Calculated properties

When Na3ScIn2S6 (C2/m) is calculated with PET-OMAD-S (machine-learned potential), the speed of sound (shear waves, polycrystal) is 2.876 km/s and the Debye temperature from elastic constants is 347.6 K.
When Cu2InGaTe4 (I-4) is calculated with PET-OMAD-S (machine-learned potential), the speed of sound (shear waves, polycrystal) is 1.837 km/s and the Debye temperature from elastic constants is 201.0 K.
When InAl2BN4 (P-42m) is calculated with DFT-PBEsol, the speed of sound (shear waves, polycrystal) is 4.952 km/s and the Debye temperature from elastic constants is 755.7 K.
When Mg3SbAs (C2/m) is calculated with DFT-PBEsol, the speed of sound (shear waves, polycrystal) is 2.341 km/s and the Debye temperature from elastic constants is 272.2 K.
When wurtzite GaN (P63mc) (-1.6% biaxial strain in the (11-20) plane) is calculated with DFT-PBEsol, the speed of sound (shear waves, polycrystal) is 4.135 km/s and the Debye temperature from elastic constants is 614.3 K. Measurements on unstrained GaN (P63mc) find a transverse speed of sound of 4.444 km/s (single crystal, average of measured single-crystal elastic constants). Measurements on unstrained GaN (wurtzite, P63mc) find a Debye temperature of 600 K.
When Hf4CN3 (Pm-3m) is calculated with PET-OMAD-S (machine-learned potential), the speed of sound (shear waves, polycrystal) is 3.514 km/s and the Debye temperature from elastic constants is 512.4 K.
We ran DFT-PBEsol on YLuNi2Sb2 (P-4m2) and found that its speed of sound (shear waves, polycrystal) is 2.746 km/s and its Debye temperature from elastic constants is 333.3 K.
We ran DFT-PBEsol on CuRh3 (Pm-3m) and found that its speed of sound (shear waves, polycrystal) is 3.035 km/s and its Debye temperature from elastic constants is 428.8 K.